Simulation summary

With r2SCAN meta-GGA, we obtain for Mg6SnS8 (Fm-3m) a calculated bandgap of 1.84 eV. Calculations on Mg2CdZnSe4 (P-4m2) (-2% biaxial strain in the (110) plane) with HSE06 hybrid DFT yield a calculated bandgap of 2.66 eV. With HSE06 hybrid DFT, we obtain for CaFe2O4-type SrIn2O4 (-3% biaxial strain in the (010) plane, other dimensions held) a calculated bandgap of 3.83 eV. When unstrained SrIn2O4 (tunnel structure, Pnma) is measured, the band gap is 3.6 eV. Calculations on K2AuAs (Cmcm) with PET-MAD-S 1.6 (machine-learned potential) yield a bulk elastic modulus of 23 GPa. With r²SCAN+D3(BJ), we obtain for TaNbAgCl12 (P1) (remark: doubtful: the average over energy may be far from the value at the Fermi level itself, and can even change the other way) an electronic density of states near the Fermi level (within about 0.4 eV) of 0.200 states/eV per atom. Calculations on SrAgO2 (P4/mmm) (-0.8% uniaxial strain along [001]) with HSE06 hybrid DFT yield a cell volume per atom of 14.8 Å³/atom. With HSE06 hybrid DFT, we obtain for Sc2TiN3 (Immm) an electronic density of states near the Fermi level (within about 0.2 eV) of 0.189 states/eV per atom. Calculations on Li5AgCu4 (Cmmm) (-2.25% uniaxial strain along [100]) with DFT (PBEsol) yield a lowest Γ-point phonon frequency excluding acoustic modes (imaginary reported as negative) of 57.01 cm-1. With DFT-LDA, we obtain for Sn2SiC (P3m1) (-1% uniaxial strain along [0001]) an electronic density of states near the Fermi level (within about 0.2 eV) of 0.174 states/eV per atom. Calculations on ScPd4Au (F-43m) with HSE06 hybrid DFT yield a calculated bandgap of 0.00 eV. Calculations on Cu2CdSnS2Te2 (Fmm2) with DFT (PBEsol) yield a cell volume per atom of 24.8 Å³/atom. Calculations on K2FeGeTe4 (I-42m) with mTASK yield a magnetic moment per atom of 0.50 Bohr magnetons per atom. Calculations on GaAsS4 (I-4) with optB88-vdW (remark: doubtful) yield a hole eff. mass (directional harmonic avg.) of 0.996 m0. Calculations on Li2CdSnSe4 (I-42m) with AM05 (remark: doubtful: it includes the strain energy of another functional's geometry) yield a formation energy of -0.76 eV per atom. With EAM (force field), we obtain for Zr2CuPdAl2 (C2/m) a shear modulus (VRH average) of 35.60 GPa, an aggregate Young's modulus Y (VRH) of 97.52 GPa, an isotropic Poisson ratio (VRH) of 0.370, a longitudinal wave velocity of the polycrystalline aggregate of 5.156 km s⁻¹, a S-wave velocity of the polycrystalline material of 2.344 km s⁻¹ and a Debye characteristic temperature from elastic data of 303.8 K. Calculations on MgTi5 (P-6m2) (at 5 GPa) with DFT (PBEsol) yield a lowest Γ-point phonon frequency excluding acoustic modes (imaginary reported as negative) of 40.23 cm-1. With DD-PBE0, we obtain for Mg4Sn3GeN8 (P1) a calculated bandgap of 2.92 eV. With LAK, we obtain for In3BN2P2 (P-4m2) a cell volume per atom of 17.3 Å³/atom. With DFT-LDA, we obtain for LiCa4B3N6 (Im-3m) a calculated bandgap of 2.22 eV. With HSE06 hybrid DFT, we obtain for Ti2VW (Fm-3m) an electronic density of states near the Fermi level (within about 0.2 eV) of 0.824 states/eV per atom, a spin polarization near the Fermi level of -6.62 %, an elastic stiffness c11 of 219.2 GPa, an elastic stiffness c12 of 141.4 GPa, an elastic stiffness c44 of -30.08 GPa and a largest local spin magnetic moment μ_spin of 2.396 Bohr magnetons. Calculations on Ti4SnN2O (P-6m2) with PET-OMat-S (machine-learned potential) yield a cell volume per atom of 12.1 Å³/atom. With HSE06 hybrid DFT, we obtain for Sc4Te5S (P-1) a cell volume per atom of 28.2 Å³/atom. Calculations on VWTaO6 (P42nm) with PET-OMat-S (machine-learned potential) (remark: not the ground state) yield a shear modulus (VRH average) of 84.07 GPa, an aggregate Young's modulus Y (VRH) of 217.1 GPa, an elastic stiffness c11 of 225.8 GPa, an elastic stiffness c12 of 141.8 GPa, an elastic stiffness c13 of 133.2 GPa and an elastic stiffness c33 of 304.9 GPa. With TM, we obtain for ordered Mg0.4Zn0.6S (R3m) (remark: doubtful: it includes the strain energy of another functional's geometry) a formation energy of -1.04 eV per atom. With HSE06 hybrid DFT, we obtain for Sr2Sb2O2S3 (C2/m) (-2.4% biaxial strain in the (001) plane) a calculated bandgap of 1.67 eV. Measurements on unstrained Sr2Sb2O2S3 (P21/c) find a band gap of 2.44 eV (powder, diffuse reflectance). Calculations on Li2YSbTeSe3 (Pm) with rMGGAC yield a calculated bandgap of 1.59 eV. With DFT (PBEsol), we obtain for YHfAu4 (P4/mmm) (remark: without LO-TO splitting) a highest phonon wavenumber at q = 0 (without LO–TO splitting) of 185 cm-1. Calculations on Zr3S2Se4 (R3) (at 0.5 GPa) with rVV10 yield a calculated min. direct gap of 1.064 eV. With HSE06 hybrid DFT, we obtain for InGa6P5As2 (R3m) (-0.75% uniaxial strain along [11-20]) an a of 3.946 angstrom, a lattice parameter c of 68.06 angstrom, a density of 4.571 g/cc, an average nearest-neighbor distance of 2.395 angstrom, a smallest first-neighbour distance of arsenic of 2.427 angstrom and a longest As–X distance (X = first-shell neighbor) of 2.531 angstrom. Calculations on TiNi5 (Cmmm) with HSE03 yield a cell volume per atom of 11.1 Å³/atom. With r²SCAN+D3(BJ)-ATM, we obtain for BaTiN2 (I-42d) a mean high-frequency relative permittivity of 6.981, a zero-frequency electronic refractive index (directional average) of 2.642 and a double refraction (n_e − n_o) of -0.137. Calculations on AlSiCN (P3m1) (+3% biaxial strain in the (11-20) plane) with HSE12s yield a calculated bandgap of 4.06 eV.